When a S substitutional on Se (SSe) (6-fold site) in a sheet of LiSbSe2 (1 in 16) is calculated with PBE+D3(BJ), the EA is 4.39 eV. We ran PBE on the (11-20) surface plane of diyttrium carbide electride in R-3m (3.6 Å film) and found that its electron work function is 2.64 eV. When Y2C (R-3m) is measured, the work function is 2.9 eV (polycrystal, photoelectron spectroscopy). When a neutral vacancy on the S sublattice (VS) (site 1 of 2) in a sheet of arsenic trisulfide (30-atom cell) is calculated with PBE, the calculated largest eigenvalue gap in the neighborhood of the Fermi level is 1.104 eV and the calculated energy gap between occupied and unoccupied states is 1.104 eV. When the (100) surface of Ga2AlP2As in I-4m2 (5.9 Å film) is calculated with HSE06@PBE, the ionization potential is 5.70 eV. When a neutral S vacancy (site 1 of 5) in Cd4MnS5 in Cm (30-atom cell) is calculated with PBEsol, the average outward displacement of the defect's nearest neighbors is -0.421 angstrom and the displacement d_max of the most displaced host atom is 0.681 angstrom. When LuScPt2Bi2 in R3m is calculated with optB88-vdW, the electronic density of states near the Fermi level (within about 0.4 eV) is 0.086 states/eV per atom. We ran LDA on the (001) surface plane of rock-salt titanium carbide (4.3 Å film) and found that its electronic density of states near the Fermi level (within about 0.2 eV) is 0.220 states/eV per atom. When an O substitutional on N (ON) in AlMo3C2N2 in P-3m1 (12.5% O) is calculated with LAK, the electronic density of states near the Fermi level (within about 0.4 eV) is 0.232 states/eV per atom. When a Zn substitutional on Cu (ZnCu) in LaCu2Si2 in I4/mmm (1 in 10) is calculated with PBE, the electronic density of states near the Fermi level (within about 0.4 eV) is 0.249 states/eV per atom. We ran LDA on InGaN2 in P3m1 and found that its calculated largest eigenvalue gap in the neighborhood of the Fermi level is 0.282 eV and its calculated energy gap between occupied and unoccupied states is 0.282 eV. Experimentally, In0.5Ga0.5N (alloy, wurtzite, P63mc) has a band gap of 1.75 eV (film, 295 K, optical absorption). When a P substitutional on Si (PSi) in 2H-silicon carbide (1 in 18) is calculated with r2SCAN (remark: doubtful: it includes the strain energy of another functional's geometry), the substitution energy E_sub is 2.72 eV. We ran LDA on α-cristobalite silica in P4_12_12 and found that its cell length a is 4.957 angstrom, its length of lattice vector c is 6.885 angstrom, its density is 2.359 g/cm^3, its average nearest-neighbor distance ⟨d_NN⟩ is 1.613 angstrom and its shortest nearest-neighbor distance is 1.613 angstrom. When it is measured, a = 4.97, c = 6.93 Å (low cristobalite) and the density is 2.26 g/cm³ (cristobalite, X-ray density, phase in fly ash sintered at 1200 C, X-ray diffraction). When the (010) surface plane of Pt2GeSi in P2_1/m (7.4 Å film) is calculated with PBE, the electronic density of states near the Fermi level (within about 0.2 eV) is 0.417 states/eV per atom. When the (001) surface plane of m-zirconia (5.2 Å film) is calculated with r2SCAN, the EA is 3.00 eV. When ZrO2 (phase not stated) is measured, the electron affinity is 2.4 eV. We ran PBEsol on the (001) surface of FeB-type TiSi in Pnma (7.5 Å film) (remark: doubtful: it includes the strain energy of another functional's geometry) and found that its surface energy per unit area is 2.68 J/m². We ran PBE on the (10-10) surface plane of Ti2CO in R-3m (4.3 Å film) and found that its electron work function is 3.70 eV.